DFT results

We ran r2SCAN on Mg2Si (Fm-3m) and found that its bulk modulus is 59 GPa. Measurements on Mg2Si (Fm-3m) find a bulk modulus of 55 GPa.
We ran PET-OMat-S (machine-learned potential) on GaLa2O6Ti (P4/mmm) and found that its bulk modulus is 175 GPa.
When NbMnCoAl (F-43m) is calculated with MACE-MPA-0 (machine-learned potential), the bulk modulus is 176 GPa.
When WMoSe6 (P4/mmm) is calculated with PET-MAD-S 1.6 (machine-learned potential), the bulk modulus is 76 GPa.
We ran LDA on zinc-blende gallium phosphide (F-43m) and found that its bulk modulus is 91 GPa. Experimentally, it has a bulk modulus of 88.7 GPa.
When CsCl-type CoFe is calculated with PBE, the bulk modulus is 191 GPa. In experiments on it, the bulk modulus is 188 GPa (300 K).
We ran PET-OMat-S (machine-learned potential) on Al10MoNb (P312) and found that its bulk modulus is 110 GPa.
We ran SevenNet-l3i5 (machine-learned potential) on InN2Sc (P3m1) and found that its bulk modulus is 108 GPa.
We ran PET-OMat-S (machine-learned potential) on HgSe2Te4Zn5 (P3m1) and found that its bulk modulus is 44 GPa.
We ran PET-OMAD-S (machine-learned potential) on GeHfO6Sr2 (Fm-3m) (at 5 GPa) and found that its bulk modulus is 199 GPa.
When bcc molybdenum is calculated with PBEsol, the bulk modulus is 282 GPa. In the lab, it shows a bulk modulus of 266 GPa (isothermal, piston-cylinder compression).
When β′-CuZn is calculated with PBEsol, the bulk modulus is 142 GPa. Experiment gives it a bulk modulus of 116.2 GPa (from measured elastic constants).
When GaB2PAs2 (P3m1) is calculated with PBEsol, the bulk modulus is 108 GPa.
We ran SevenNet-l3i5 (machine-learned potential) on LaScAl2O6 (P4/mmm) and found that its bulk modulus is 199 GPa.
When AlIn2N4Sc (P-42m) is calculated with r2SCAN, the bulk modulus is 157 GPa.
When cubic RbPbBr3 (Pm-3m) is calculated with SevenNet-l3i5 (machine-learned potential), the bulk modulus is 19 GPa.